zinc-blende SiGe by PBEsol → V/N 21 A^3/atom
HfNi₂Si₂ (I4/mmm), -1.6% biaxial strain in the (001) plane by PBE → N(E) within ~0.2 eV of EF 0.569 states/eV per atom, total energy per atom referenced to zero strain 5.129 meV per atom, mean in-plane stress σ∥ (positive = tensile) -3.736 GPa
YHg (Pm3̄m) by PBEsol → K0 74 GPa
Ta₃C₂Si (P6₃/mmc) by PET-OMat-S (machine-learned potential) → V/N 13 A^3/atom
W2MoO9 (Cmmm), -0.75% uniaxial strain along [001] by PBEsol → maximum first-shell bond length around oxygen 1.909 angstrom, mean transverse normal strain 0.056 %
Be₂MnCo (Fm3̄m) by PBEsol (remark: without LO-TO splitting) → highest optical phonon frequency at Γ 555 cm⁻¹
CeRhIn₅ (P4/mmm), -2.4% biaxial strain in the (001) plane by MACE-MPA-0 (machine-learned potential) → V/N 23 A^3/atom
C15 ZrW₂ by EAM (force field) → V/N 19 A^3/atom; vs experimental value: volume 18.36 Å³/atom (diffraction)
AlB5N6 (P-62m) by r2SCAN+D3(BJ) → calculated electronic band gap 4.5 eV
InN (F-43m), -2% biaxial strain in the (001) plane by PBEsol → crystal density 7.031 g cm⁻³, average distance from each atom to its closest neighbor 2.147 angstrom, shortest bond length from In to its first coordination sphere 2.147 angstrom, maximum first-shell bond length around indium 2.147 angstrom, out-of-plane strain normal to (001) 2.626 %; vs experimental value: unstrained InN (cubic, F-43m): density 6.97 g/cm³ (X-ray)
In2GaAl2P5 (Cm) by optB88-vdW (remark: doubtful) → electron effective mass m* 0.35 m_0
YTaO₄ (I4̄m2) by LDA → crystal density 6.457 g cm⁻³, average distance from each atom to its closest neighbor 2.000 angstrom, cell parameter a 3.965 angstrom, cell length c 10.92 angstrom, ⟨dNN⟩ (Y site, 6-fold coordination) 2.234 angstrom; vs experimental value: YTaO4 (phase not stated): density 7.5 g/cm³ (Nb-activated phosphor)
Zn₃InAlO₆ (R3m) by MACE-MPA-0 (machine-learned potential) → formation enthalpy -2.0 eV per atom
SnSi₃ (P3m1) by HSE06 → calculated smallest direct gap 0.583 eV
TaRuO₄ (P2₁/c) by revPBE (remark: doubtful: it includes the strain energy of another functional's geometry) → formation enthalpy -1.6 eV per atom
Cu₂InGaO₄ (C2/m) by mBJ (remark: doubtful) → directional harmonic mean hole mass ⟨1/mh*⟩⁻¹ 3.323 m_0
LiPt₇ (Fm3̄m) by PBEsol → N(E) within ~0.2 eV of EF 1.059 states/eV per atom
BaSrHfNbO₆ (F4̄3m) by PBEsol → V/N 14 A^3/atom
hexagonal diamond Si, +2.4% uniaxial strain along [0001] by rSCAN → V/N 20 A^3/atom; vs experimental value: unstrained Si (Fd-3m): volume 20.02 Å³/atom (diffraction)
PbSi₃C₂Ge₂ (P3m1) by LDA → N(E) within ~0.2 eV of EF 0.189 states/eV per atom
TiSn₃Se₈ (P3̄m1), -2% uniaxial strain along [1-100] by PBE+D3(BJ) → total energy per atom referenced to zero strain 2.990 meV per atom, applied uniaxial stress (σ > 0 for tension) -1.915 GPa
In₅GaSe₅S (P3m1), +3% uniaxial strain along [1-100] by SevenNet-l3i5+D3(BJ) (machine-learned potential) → V/N 29 A^3/atom
Ga₃AlO₆ (R3), +1.5% uniaxial strain along [0001], other dimensions held by HSE06@PBE → calculated electronic band gap 4.9 eV; vs experimental value: Al0.5Ga1.5O3 (alloy, monoclinic beta, C2/m): band gap 5.15 eV (film, XPS energy loss onset)
Sn₃S₂Se₄ (R3), at 1.5 GPa by PBE+D3(BJ) (remark: doubtful) → one-third of the trace of the high-frequency dielectric tensor 12.64, long-wavelength refractive index n∞ averaged over polarisation directions 3.556